{"formula": "NaLuSn", "sg": "Pnma", "xc": "r²SCAN", "ΔEf [eV/atom]": -0.40}
{"formula": "Hg2O", "sg": "P21/c", "xc": "r2SCAN+rVV10", "ΔEf [eV/atom]": -0.28}
{"formula": "Mg3Hf2Nb2S8", "sg": "Cm", "xc": "r²SCAN", "ΔEf [eV/atom]": -1.53}
{"formula": "LiCl", "sg": "P63/mmc", "xc": "GGA-PBE", "ΔEf [eV/atom]": -1.86, "measured": "LiCl (Fm-3m): formation enthalpy -408.3 kJ/mol (at 298 K)"}
{"formula": "TlAuSe", "sg": "Cmcm", "xc": "r2SCAN+rVV10", "ΔEf [eV/atom]": -0.24}
{"formula": "LiLuSiO4", "sg": "Pnma", "xc": "HSE", "ΔEf [eV/atom]": -3.11}
{"formula": "Li2Sr4Mg6N7", "sg": "P3m1", "xc": "r²SCAN", "ΔEf [eV/atom]": -0.77}
{"formula": "MnRh2S4", "sg": "Fd-3m", "xc": "r2SCAN+rVV10", "ΔEf [eV/atom]": -0.77}
{"formula": "Hf3ZrO8", "sg": "P1", "xc": "HSE", "ΔEf [eV/atom]": -3.60}
{"formula": "BaZnOTe", "sg": "P63mc", "xc": "HSE", "ΔEf [eV/atom]": -1.77}
{"formula": "B7O9F3", "sg": "P1", "xc": "r2SCAN+rVV10", "ΔEf [eV/atom]": -2.64}
{"formula": "Li3SmBi2", "sg": "P-3m1", "xc": "GGA-PBE", "ΔEf [eV/atom]": -0.70}
{"formula": "MoCl2", "sg": "C2/m", "xc": "r2SCAN+D4", "ΔEf [eV/atom]": -1.09, "measured": "MoCl2 (Cmce): formation enthalpy -67.4 kcal/mol (298 K)"}
{"formula": "FeNiSi2", "sg": "P21", "xc": "r²SCAN", "ΔEf [eV/atom]": -0.39}
{"formula": "BaPtTl2", "sg": "R-3m", "xc": "r2SCAN+rVV10", "ΔEf [eV/atom]": -0.41}
{"formula": "LuOCl", "sg": "P4/nmm", "xc": "r²SCAN", "ΔEf [eV/atom]": -3.30, "measured": "LuOCl (phase not stated): formation enthalpy -227 kcal/mol (298 K)"}
{"formula": "MgCd2Pb", "sg": "P4/mmm", "xc": "r²SCAN", "ΔEf [eV/atom]": 0.00}
{"formula": "YTh2HO5", "sg": "P3m1", "xc": "GGA-PBE", "ΔEf [eV/atom]": -3.33}
{"formula": "RbGdTe2", "sg": "R-3m", "xc": "GGA-PBE", "ΔEf [eV/atom]": -1.41}
{"formula": "NaAg(NO2)2", "sg": "Pmm2", "xc": "r²SCAN", "ΔEf [eV/atom]": -0.53}
{"formula": "Ba2Co2O5", "sg": "P4/mmm", "xc": "r2SCAN+U", "ΔEf [eV/atom]": -1.96}
{"formula": "Cs2SrSnI6", "sg": "P4/mmm", "xc": "r2SCAN+rVV10", "ΔEf [eV/atom]": -1.44}
{"formula": "CuMnSeI", "sg": "I212121", "xc": "HSE", "ΔEf [eV/atom]": -0.66}
{"formula": "In2Th3I12Cl2", "sg": "C2", "case": "no spin", "xc": "r2SCAN+rVV10", "ΔEf [eV/atom]": -1.28}